As measured, CoW2B2 (Immm) has a volume of 10.26 Å³/atom (diffraction). With GGA-PBEsol, we obtain for orthorhombic CoW2B2 (Immm, no. 71) a V/N of 10.1 Å3/atom.

Calculations on trigonal ZnCdTe2 (P3m1, no. 156) with GGA-PBEsol yield a unit-cell parameter a of 4.420 Å and a c lattice constant of 21.98 Å.

Calculations on the (11-20) surface of Sn3SSeTe (P3m1) (6.4 Å film) with HSE06 yield a theoretical minimum direct energy gap of 1.125 eV.

Calculations on a sheet of MgGeBr6 (R3) (2 layers) with HSE06 yield an EA of 5.39 eV.

With vdW-DF-C09, we obtain for the (111) surface of L12 Ni3Fe (Pm-3m) (10.2 Å film) a work function of 5.05 eV.

Calculations on a Ti dopant on a vanadium site in rhombohedral InVB2O6 (R-3, no. 148) (1-in-4 replacement) with GGA-PBE yield a unit-cell parameter a of 4.783 Å, a c lattice constant of 15.26 Å, an average distance from the impurity site to the 6 nearest atoms of 2.023 Å and a volumetric strain based on volume per atom of 0.602 %.

Calculations on monoclinic TiHfGeSi3(100) (C2, no. 5) (film thickness 8.6 Å) with MACE-MPA-0 (machine-learned potential) yield a surface energy of 1.54 J/m2.

With GGA-PBE, we obtain for hexagonal close-packed aluminum(10-10) (film thickness 9.9 Å) an electronic density of states near the Fermi level (within about 0.4 eV) of 0.471 states/eV per atom.

In experiments on CoF2 (P42/mnm), a = 4.71, c = 3.169 Å (tetragonal). With GGA-PBEsol, we obtain for rutile cobalt(II) fluoride a unit-cell parameter a of 4.652 Å.

With PET-OMat-S (machine-learned potential), we obtain for the (11-20) surface of GaInAsSb (P3m1) (8.6 Å film) a surface energy of 0.38 J/m2.

With GGA-PBE, we obtain for tetragonal AlCu(110) (P4/mmm, no. 123) (film thickness 4.1 Å) a surface energy of 1.14 J/m2.

With GGA-PBE, we obtain for Ga3AlP2As2 (Pm) a unit-cell parameter a of 6.524 Å, a lattice parameter b of 3.965 Å, a c lattice constant of 6.868 Å, a ρ_calc of 4.187 g/cc, an average nearest-neighbor distance of 2.407 Å and a ∠(a, c) of the conventional cell of 90.02 degrees.

With PET-OMat-S (machine-learned potential), we obtain for W3MoTe8 (Pm) (remark: doubtful: it includes the strain energy of another functional's geometry) a formation energy of -0.11 eV/atom.

Calculations on rhombohedral Bi3Se4 (R-3m, no. 166) with r2SCAN+rVV10 yield an electronic density of states near the Fermi level (within about 0.2 eV) of 0.375 states/eV per atom.

Calculations on InCu3O2 (R-3m) with GGA-PBE yield a bulk modulus B_0 of 47 GPa.

Calculations on rhombohedral Ni3Fe2(10-11) (R-3m, no. 166) (film thickness 4.3 Å) with GGA-PBEsol yield a surface energy of 2.74 J/m2.

With PET-OMAD-S (machine-learned potential), we obtain for orthorhombic Nb2CN (Pmmn, no. 59) a V/N of 10.8 Å3/atom.

Calculations on rhombohedral VGe2Sb (R3m, no. 160) with r²SCAN yield a V/N of 20.0 Å3/atom.

Calculations on neutral interstitial Sn in tetragonal cobalt distannide (I4/mcm, no. 140) (24 atoms per supercell) with BLYP yield an electronic density of states near the Fermi level (within about 0.4 eV) of 0.508 states/eV per atom.

Calculations on monoclinic Sc2Sb2SeTe5(010) (Cm, no. 8) (film thickness 6.0 Å) with GGA-PBE yield an EA of 4.47 eV.

When BN (cubic, F-43m) is measured, the electron affinity is -0.3 eV. Calculations on a sheet of BN (Fmm2) (2 layers) with HSE06@PBE yield an EA of 1.15 eV.

Calculations on orthorhombic Co3Mn(110) (Pmmm, no. 47) (film thickness 6.1 Å) with vdW-DF yield a magnetization M of 2.06 μB/atom.

With GGA-PBE, we obtain for L10 FeNi(101) (P4/mmm, no. 123) (film thickness 4.1 Å) an electronic density of states near the Fermi level (within about 0.2 eV) of 1.148 states/eV per atom, an electron spin polarization in an energy window around E_F of -70.80 % and a maximum local spin moment of 2.894 μB.

Calculations on tetragonal Ti2ZrHfO8(100) (I-4m2, no. 119) (film thickness 3.4 Å) with GGA-PBE yield an ionisation energy of 7.01 eV.

In experiments on CuI (F-43m), a = 6.051 Å (marshite, sphalerite type, 299 K, X-ray diffraction) and the density is 5.68 g/cm³ (marshite, measured specific gravity). Calculations on zinc-blende copper(I) iodide with GGA-PBEsol yield a unit-cell parameter a of 5.933 Å, a ρ_calc of 6.058 g/cc, an average nearest-neighbor distance of 2.569 Å and an average bond length from I to its 4 closest atoms of 2.569 Å.

Calculations on monoclinic Si7C (C2/m, no. 12) with revTPSS yield an electronic density of states near the Fermi level (within about 0.4 eV) of 0.099 states/eV per atom.

In the lab, SnS2 (P-3m1) shows an electron affinity of 4.16 eV (single crystal, 300 K, slight surface contamination, possible band bending, XPS and IPES). Calculations on a sheet of 2H-SnS2 (P-3m1) (2 layers) with LDA yield an EA of 5.53 eV.

With GGA-PBEsol, we obtain for monoclinic Ge2SiN4(010) (P2_1/m, no. 11) (film thickness 4.6 Å) an ionisation energy of 6.05 eV.

Calculations on monoclinic AlGa7SbP2As5 (Pm, no. 6) with GGA-PBEsol yield a formation energy of -0.30 eV/atom.

Calculations on tetragonal PdHf2(110) (I4/mmm, no. 139) (film thickness 6.9 Å) with MACE-MPA-0 (machine-learned potential) yield a surface energy of 1.70 J/m2.

Calculations on a (010)-cut slab of SnBaS2 (≈12 Å thick, Ba → Pb substitution at the outermost Ba sites) with r2SCAN+rVV10 yield an EA of 3.05 eV.

Calculations on tetragonal LaOH (P4/nmm, no. 129) with PBE0 yield a theoretical largest spacing between adjacent energy levels near the Fermi level of 4.144 eV and a theoretical electronic gap between occupied and empty levels of 4.144 eV.